Computed values

We ran PET-OMat-S (machine-learned potential) on Ti6N [P-31m] and found that its volume is 15.5 Å³/atom. When In2GaN3 (10-10) [P-3m1] (thickness t = 11.1 Å) is calculated with EV93, the work function Φ is 4.50 eV. We ran TASK on an Ag-on-Cu substitution in Rb2NaCuF6 [Fm-3m] (substitution level 1/4) and found that its total spin moment per cell is 4 μ_B and its largest on-site spin moment is 1.142 μ_B. We ran DFT (PBEsol) on a Mg-on-Fe substitution in Heusler FeCo2Ge (substitution level 1/8) and found that its N(E) within ~0.4 eV of E_F is 0.952 states/eV per atom, its spin polarization ratio near the Fermi energy is -59.70 %, its total spin moment per cell is 39.96 μ_B and its largest on-site spin moment is 2.865 μ_B. When neutral interstitial Mn in MnSn4 [Fmmm] (supercell of 30 atoms, under manganese-rich conditions) is calculated with DFT (PBEsol), the E_f is 0.33 eV. We ran HSE06 hybrid DFT on the (010) surface of Pb2CdSeTe2 [Imm2] (9.3 Å film) and found that its theoretical direct band gap is 0.928 eV. We ran r2SCAN meta-GGA on AuAg2InSn [Fmm2] and found that its a-axis length is 4.862 Å, its lattice parameter b is 4.852 Å, its c-axis lattice parameter is 17.70 Å, its density is 10.28 g/cm^3, its avg. NN distance r_NN is 2.897 Å and its average nearest-neighbor distance around In (CN = 10) is 3.227 Å. We ran PET-OMAD-S (machine-learned potential) on Zr4GeC2S (11-20) [P-6m2] (thickness t = 5.0 Å) and found that its surface energy per unit area is 2.26 J/m². When a film, in (001) orientation, of Pt6Ni2Al (thickness ≈ 8 Å, indices referred to the ordered cell, Pd substituted for the outermost Pt) is calculated with HSE06 hybrid DFT (remark: doubtful), the work function Φ is 4.75 eV. When a two-dimensional crystal of aluminum oxychloride [Pca21] (2-layer-thick film) is calculated with HSE06+D3, the E_vac − E_CBM is 3.32 eV. When TiIrZn2 (1 0 0) [P21/m] (thickness t = 9.9 Å) is calculated with SCAN+rVV10 (remark: doubtful: it includes the strain energy of another functional's geometry), the surface energy per unit area is 1.72 J/m². We ran SOGGA on Au substituting for Ir in HfIrCu4 [F-43m] (1 in 4) and found that its N(E) within ~0.4 eV of E_F is 0.531 states/eV per atom. We ran vdW-DF3-opt2 on the (100) surface of Cd3Hg2SeTe4 [Imm2] (9.1 Å film) (remark: doubtful: it includes the strain energy of another functional's geometry) and found that its surface energy per unit area is 0.29 J/m². When Nb3V3GeSi2 [P-62m] is calculated with SevenNet-l3i5 (machine-learned potential), the bulk modulus B_0 is 179 GPa. When the (11-20) surface of Pb4CdSTe4 [R-3m] (6.6 Å film) is calculated with HSE06 hybrid DFT, the theoretical energy band gap is 0.71 eV. When neutral N at an interstitial site in Hf3Co2Zn3 [P31m] (24-atom supercell) is calculated with r2SCAN meta-GGA, the largest displacement of a host atom is 0.392 Å. When an As-on-Te substitution in WMo2S5Te [P3m1] (substitution level 1/7) is calculated with HSE06 hybrid DFT, the theoretical largest energy gap near the Fermi level is 0.247 eV and the theoretical energy separation between the highest filled and lowest empty states is 0.000 eV. When the (100) surface of CuSn2GaO4 [C2/m] (5.6 Å film) is calculated with r2SCAN+D3(BJ)-ATM, the E_vac − E_CBM is 2.51 eV. When U2FeS5 [C2/c] is calculated with DFT (PBEsol), the a-axis length is 14.19 Å, the lattice parameter b is 5.691 Å and the c-axis lattice parameter is 6.894 Å. We ran r2SCAN+SOC on MgIrZn2 (1 0 0) [I4/mmm] (thickness t = 5.7 Å) and found that its work function Φ is 4.41 eV. When a (10-10) film of Fe6Co5Ni (about 10 Å thick ({211} on the underlying cubic axes), with Ru for the outermost Fe) is calculated with DFT (PBEsol) (remark: doubtful: the cells may differ in a second way, such as a distortion that only some of them made, so their differences needn't come from the stated change), the magnetic moment per atom is 1.94 μ_B/atom. When VMoF6 (10-10) [R-3] (thickness t = 7.4 Å) is calculated with HISS, the magnetic moment per atom is 0.62 μ_B/atom. We ran HSE12 on SrNiSO2 [Cmcm] and found that its theoretical energy band gap is 0.98 eV. We ran optB88-vdW on neutral interstitial H in Cs3H2Br [P-3m1] (24-atom supercell) and found that its total spin moment per cell is 1 μ_B and its largest on-site spin moment is 0.129 μ_B. When LuMnO3 [Pnma] is calculated with r2SCAN meta-GGA, the theoretical largest energy gap near the Fermi level is 0.502 eV and the theoretical energy separation between the highest filled and lowest empty states is 0.247 eV. Experiment gives LuMnO3 (P63cm) a band gap of 1.1 eV (single crystal, onset of optical conductivity). When a neutral N vacancy (next to 6 Ti) in CrTi2NbN4 [R3m] (32-atom cell) is calculated with r2SCAN+rVV10 (remark: doubtful), the total spin moment per cell is 9.942 μ_B. We ran DFT (PBEsol) on ZrSb [Cmcm] and found that its N(E) within ~0.4 eV of E_F is 0.643 states/eV per atom. We ran TASK on a two-dimensional crystal of ZrSnSe4 and found that its ionisation energy is 6.46 eV. When CaMg5Cu2 [Immm] is calculated with r2SCAN meta-GGA, the heat of formation is -0.05 eV per atom. When Sr4Ag [I4/m] is calculated with HSE06 hybrid DFT, the N(E) within ~0.2 eV of E_F is 0.981 states/eV per atom. We ran r2SCAN meta-GGA on an Au-on-Pd substitution in LaRhPdGa2 [I-4m2] (substitution level 1/5) and found that its ΔE_sub is 0.65 eV. When TaV2N3 [R32] is calculated with LAK, the N(E) within ~0.4 eV of E_F is 0.106 states/eV per atom and the enthalpy of mixing ΔH_mix from the P-6m2 end members TaN and VN is 10.74 meV atom⁻¹.